Simulation summary

Ga5BAs6 in Pm, monoclinic was studied in HSE, where its calculated band gap equals 1.15 eV.
Within mTASK, Ge incorporated on the Al sublattice (Ge_Al) (site 1 of 2) in ScAlN2 in P3m1, trigonal (1 in 8) (remark: doubtful: the moment doesn't fit the electron count, so bands are partly filled on this k-mesh) is found to have a net spin moment of the cell of 0.875 μB and a largest spin moment on one atom of 0.157 μB.
Within GGA-PBEsol, the (10-10) surface of PtAu in P63/mmc (12.1 Å film) is found to have a density of states within about 0.4 eV of the Fermi level of 0.733 states/eV per atom.
Within MACE-MPA-0 (machine-learned potential), ZrNi6Si6 in P6/mmm, hexagonal is found to have a bulk modulus of 182 GPa.
The (10-10) surface of Be3ZnCd2Se3Te3 in P31m (18.3 Å film) was studied in HSE, where its calculated smallest direct gap equals 2.532 eV.
An isolated sheet of Ta2ReS5Se in Cm, monoclinic (2 layers) was studied in r2SCAN+D3(BJ), where its density of states within about 0.2 eV of the Fermi level equals 0.381 states/eV per atom.
Within HSE, W incorporated on the Nb sublattice (W_Nb) in Nb3Mo4 in R-3, rhombohedral (1 in 12) is found to have a substitution energy of 0.10 eV.
Within vdW-DF2, a neutral Mo-on-Al antisite (next to 6 Al, 3 Mo and 3 Nb) in Nb2MoAlC2 in P3m1 (48-atom cell) is found to have a density of states within about 0.4 eV of the Fermi level of 0.453 states/eV per atom.
Within LDA, Na substituting for Ni (14-fold site) in Ti3Ni4 in R-3 (1 in 16) (remark: doubtful: it includes the strain energy of another functional's geometry) is found to have a substitution energy of 2.79 eV.
The (11-20) facet of Zr2CS MAX phase (5.1 Å film) was studied in r²SCAN, where its calculated band gap equals 0.00 eV. When bulk Zr2CS (211 MAX phase, hexagonal, P63/mmc) is measured, the band gap is 0 eV (metallic, no gap).
Within r2SCAN+D3(BJ), an isolated sheet of MoReS2Se2 in Pm, monoclinic (2 layers) is found to have a density of states within about 0.2 eV of the Fermi level of 0.498 states/eV per atom.
The (010) facet of Tl5F3Br2 in C2/m, monoclinic (8.6 Å film) was studied in HSE, where its calculated smallest direct gap equals 3.739 eV.
Hg incorporated on the Al sublattice (Hg_Al) (next to 7 Al and 5 W) in W2MoAl8 in C2/m, monoclinic (1 in 24) was studied in GGA-PBEsol (remark: doubtful: the average over energy may be far from the value at the Fermi level itself, and can even change the other way), where its density of states within about 0.4 eV of the Fermi level equals 0.241 states/eV per atom.
Lu incorporated on the Mn sublattice (Lu_Mn) in CrB-type MnB (25% Lu) was studied in BLYP, where its density of states within about 0.4 eV of the Fermi level equals 0.653 states/eV per atom, its spin polarisation near the Fermi level equals 13.07 %, its net spin moment of the cell equals 5.106 μB and its largest spin moment on one atom equals 2.116 μB.
An isolated sheet of Ge2Bi2S5 in P-3m1, trigonal (1 layer) was studied in rVV10, where its energy of formation equals -0.40 eV per atom.
Within rev-vdW-DF2, Ta2ZnCl6 in C2/m, monoclinic (remark: doubtful: the average over energy may be far from the value at the Fermi level itself, and can even change the other way) is found to have a density of states within about 0.4 eV of the Fermi level of 0.310 states/eV per atom.